First-principles data

crystal & space group & method & volume [Å³/atom] & measured \\
\hline
Sr3Zn2Sn3 & Cmcm & r²SCAN & 28.4 & - \\
MgVPt14 & P4/mmm & r²SCAN & 15.1 & - \\
Ti6NbAl5 & Cmmm & r²SCAN & 16.3 & - \\
Cs2VI5 & Fmm2 & r2SCAN+U+rVV10 & 47.0 & - \\
Pb4Hf2Nb2O13 & P1 & r²SCAN & 14.8 & - \\
Co3PdPt4 & Cmmm & r²SCAN & 13.9 & - \\
Sc4MgCu2Au & R-3m & r²SCAN & 19.0 & - \\
Hf6ZnAs2 & P-62m & r²SCAN & 19.2 & - \\
Sc2HfAu3 & Cmmm & r²SCAN & 19.4 & - \\
Na2InPuBr6 & R3 & r2SCAN+rVV10 & 32.8 & - \\
CaCu2O4 & Pbcm & r²SCAN & 11.4 & - \\
Cu2Se & C2/m & r2SCAN+rVV10 & 16.3 & Cu2Se (F-43m): volume 16.60 Å³/atom (diffraction) \\
Rb3Bi2NpTe6 & C2/m & r2SCAN+rVV10 & 38.5 & - \\
CdNiF6 & R-3 & r2SCAN+U & 12.2 & - \\
CsNiCr2O8 & P-1 & r2SCAN+U & 15.8 & - \\
Sr3Ag8 & Immm & r²SCAN & 25.1 & - \\